Compound	Space group	System	Functional	Remark	Result	measured
AsP	R3m, no. 160	-	HSE06	-	theoretical least direct gap 2.50 eV	P0.5As0.5 (alloy, Cmce): band gap 0.26 eV (absorption edge from polarised infrared reflection)
Mg3(BO3)2	Pnnm	-	the RPA on formation and cohesion (on r2SCAN's orbitals)	-	cohesive energy by the RPA 5.68 eV per atom; formation energy by the RPA -2.95 eV per atom	-
RhPdP	P4/nmm, no. 129	-	derived from the RPA on a second structure type (on r2SCAN's orbitals)	-	absolute RPA energy difference from the half-Heusler form 86 meV per atom	-
Cd2ZnSe3(010) surface	Imm2, no. 44	-	r2SCAN+rVV10	-	surface energy 0.49 J/m2	-
SrAs2S4	P1, no. 1	-	HSE06	-	theoretical band gap 2.17 eV	-
CuZnW2O8	P1, no. 1	-	r2SCAN+U	-	net moment 0.00 μB/atom	-
BiScO4	P2/c	-	HSE06	-	theoretical least direct gap 2.61 eV	-
Nb2V2CoNi	Amm2, no. 38	-	r²SCAN	-	net moment 0.00 μB/atom	-
TaCo2Al5(116) surface	I4/mmm, no. 139	no spin	r²SCAN	-	surface energy 2.12 J/m2	-
corundum-type Ti2O3	R-3c	-	a learned potential, at 300 K with vibrations, on a structure that the potential relaxed and DFT didn't	-	volume at 300 K with vibrations by a learned potential 10.40 Å³ per atom	volume 10.44 Å³/atom (diffraction)
BaBe(PO4)F	Cc, no. 9	-	r²SCAN	-	density 4.34 g/cm³; energy above competing phases -19 meV/atom; cohesive energy 5.86 eV/atom	BaBe(PO4)F (babefphite): density 4.31 g/cm³
magnesium pyrovanadate (Mg2V2O7)	C2/m, no. 12	-	the RPA on the volume (on r2SCAN's orbitals)	-	volume by the RPA 12.13 Å³ per atom	Mg2V2O7 (P-1): volume 12.13 Å³/atom (diffraction)
Ba2CoO4	Pnma, no. 62	-	r²SCAN	-	net moment 0.00 μB/atom	-
δ-Ni2Al3(01-11) surface	-	no spin	r²SCAN	-	surface energy 1.84 J/m2	-
rock-salt ScSe	Fm-3m	-	r2SCAN+rVV10	-	shear modulus 46 GPa; Young's modulus 118 GPa	-
LiSi2N3	Cmc21, no. 36	-	r²SCAN	-	net moment 0.00 μB/atom	-
Tl3S2(210) surface	P21/m, no. 11	-	r2SCAN+rVV10	-	surface energy 0.29 J/m2	-
As2Cl(10-1) surface	C2/m, no. 12	-	r2SCAN+rVV10	-	surface energy 0.15 J/m2	-
Sr2Ga2O5	Pbca, no. 61	-	r²SCAN	-	volume 14.3 Å³/atom	-
V7Ge	Pm-3, no. 200	-	r²SCAN	-	energy of formation -0.20 eV/atom	-
hexagonal UPt3(10-10) surface	-	-	r²SCAN	-	surface energy 1.63 J/m2	-
Sc7In3N2	I4/mmm, no. 139	-	r²SCAN	-	energy of formation -1.09 eV/atom	-
BaCu6As2	P4/mmm, no. 123	-	r2SCAN+rVV10	-	volume 16.6 Å³/atom	-
Sc2Mn3Fe	Cmcm, no. 63	-	r²SCAN	-	bulk modulus 76 GPa	-
SiSeS	P21/c, no. 14	-	G0W0 with spin-orbit coupling	-	theoretical band gap 4.19 eV	-
Zr5Pb3(10-12) surface	P63/mcm, no. 193	-	r²SCAN	-	surface energy 1.37 J/m2	-
CuMnO2	C2/m	-	r2SCAN+U	not an altermagnet	spin polarisation of a current along its best direction 0.00 %; largest altermagnetic splitting 0.00 eV; mean altermagnetic splitting 0.000 eV	-
Cr3AlC2 MAX phase	P63/mmc	double counting: fixed, bands: pbesol, kelvin: 600	PBEsol+DMFT at 600 K with a fixed double counting	-	magnetic ions' share of the states at the poorer edge of the gap by DMFT, taken as 0 if there is no gap or a wide band sets it 0.00 %	-
GeI2Br2	C2/c	(30-2) surface	r2SCAN+rVV10	-	surface energy 0.12 J/m2	-
half-Heusler TiPdGe	-	-	r²SCAN	-	density 7.27 g/cm³; energy above competing phases 62 meV/atom; cohesive energy 4.89 eV/atom	-
BeAl2SiN4	Pc, no. 7	-	HSE06	-	theoretical band gap 6.43 eV	-
Ni5Al6	Immm, no. 71	-	r²SCAN	-	energy of formation -0.64 eV/atom	-